formula & symmetry & case & measured & theory & result \\
\hline
B5AsSb4 & R3m, No. 160 & - & - & WC & electron effective mass m* 0.30 mₑ \\
CaBrCl & P2/m, No. 10 & +2.4% (001) biaxial strain, out-of-plane dimension fixed & - & HSE06 & calculated minimum direct band gap 6.164 eV \\
CdMg3Te4 & P-4m2 & - & - & GGA-PBEsol & mean atomic volume 33.6 Å³/atom \\
HfZr2N3 & P-3m1, No. 164 & - & - & GGA-PBEsol & density of states within about 0.2 eV of the Fermi energy 0.309 states/eV per atom \\
As & Pm-3m, No. 221 & - & - & GGA-PBE & total DOS at the Fermi energy 0.428 states/eV per atom; elastic tensor component C44 27.00 GPa \\
TiSiN2O & Cm & - & - & GGA-PBE & mean distance between the titanium site and the 4 closest atoms 1.933 Å \\
In2PSb & P3m1, No. 156 & - & - & GGA-PBEsol & E_form -0.07 eV/atom \\
ZrHfSi2 & Pmmm, No. 47 & - & - & LDA & mean atomic volume 16.9 Å³/atom \\
CdHgSTe & P3m1 & +0.8% biaxial strain in the (0001) plane & - & PET-OMat-S+D3(BJ) (machine-learned potential) & strain-induced change in total energy 0.814 meV atom⁻¹; avg. in-plane stress (+ = tension) 0.525 GPa \\
hexagonal LaH3O3 & P6_3/m, No. 176 & - & - & LAK & calculated electronic band gap 4.10 eV \\
Sn2SeTe & P4/mmm, No. 123 & - & - & GGA-PBEsol & mean atomic volume 28.8 Å³/atom \\
ZnS & P3m1 & - & ZnS (phase not stated): band gap 3.6 eV (300 K) & GGA-PBEsol & calculated electronic band gap 2.39 eV \\
Sb2Te3 & Pnma, No. 62 & - & Sb2Te3 (rhombohedral, R-3m): formation enthalpy -56.5 kJ/mol (298 K) & PBE+D3(BJ) & E_form -0.08 eV/atom \\
InN & - & - & volume 15.39 Å³/atom (diffraction) & GGA-PBE & mean atomic volume 16.0 Å³/atom \\
Tl4PbTe3 & I4/mcm, No. 140 & +0.75% (001) biaxial strain & unstrained Tl4PbTe3 (I4/mcm): volume 31.96 Å³/atom (diffraction) & PET-MAD-S 1.6 (machine-learned potential) & mean atomic volume 33.7 Å³/atom \\
1T-HfSe2 & P-3m1 & -1.5% biaxial strain in the (0001) plane & - & PBE+D3(BJ) & strain-induced change in total energy 5.085 meV atom⁻¹; avg. in-plane stress (+ = tension) -2.252 GPa \\
3R-MoSSe & R3m & -1% biaxial strain in the (0001) plane & - & PBE+D3(BJ) & strain-induced change in total energy 2.910 meV atom⁻¹; avg. in-plane stress (+ = tension) -2.582 GPa \\
L12 PtAu3 & Pm-3m & +1% uniaxial strain along [111], other dimensions held & - & GGA-PBEsol & strain-induced change in total energy 1.200 meV atom⁻¹; stress along the uniaxial loading direction (positive for tension) 2.428 GPa \\
Cd4CuGaO6 & P2/m & at 6 GPa & - & GGA-PBEsol & calculated electronic band gap 0.00 eV \\
Ni3Cu3Sn2 & Pm, No. 6 & -3% (001) biaxial strain & - & PET-OMat-S (machine-learned potential) & mean atomic volume 13.3 Å³/atom \\
BaCd3Se4 & Pm-3m, No. 221 & - & - & GGA-PBE & mean atomic volume 28.0 Å³/atom \\
Ru3HgC & Pm-3m, No. 221 & - & - & LDA & magnetic moment per atom 0.00 μB per atom \\
In2GaP2As & Imm2, No. 44 & - & - & GGA-PBE & E_form -0.26 eV/atom \\
Nb2VN3 & C2/m, No. 12 & +3% (001) biaxial strain & - & PET-OMat-S (machine-learned potential) & mean atomic volume 10.6 Å³/atom \\
MnCoNi2 & Pmmm, No. 47 & - & - & MACE-MPA-0 (machine-learned potential) & E_form -0.02 eV/atom \\
Mn4O3S3 & R32, No. 155 & -1.5% (0001) biaxial strain & - & HSEsol & highest spin moment of any atom 4.382 μB \\
Hg2SeTe & R3m & - & - & GGA-PBEsol & elastic tensor component C44 12.06 GPa; polycrystalline Poisson's ratio ν (Hill average) 0.363; vL (polycrystal) 2.843 km/s; aggregate shear-wave velocity VS 1.318 km/s; θD from the mean sound velocity 139.5 K \\
LiSbSe2 & P3m1 & - & - & PET-OMat-S (machine-learned potential) & mean atomic volume 29.9 Å³/atom \\
AgPtMnF6 & Cc, No. 9 & - & - & PBE+U & a-axis lattice constant 5.490 Å; b lattice parameter 10.14 Å; cell length c 9.451 Å; interaxial angle β in the conventional cell 90.10 ° \\
Li4TiCO6 & C2, No. 5 & - & - & r²SCAN & mean atomic volume 9.9 Å³/atom \\
CsCl-type LiPb & - & -1.2% uniaxial deformation along [110] & - & revPBE & density of states within about 0.2 eV of the Fermi energy 0.367 states/eV per atom; ⟨vF⟩ 13.10 10⁵ m/s; strain-induced change in total energy -0.134 meV atom⁻¹; stress along the uniaxial loading direction (positive for tension) -0.327 GPa \\
WS3 & P6/mmm, No. 191 & 3 GPa & - & GGA-PBEsol & change in cell volume -3.617 % \\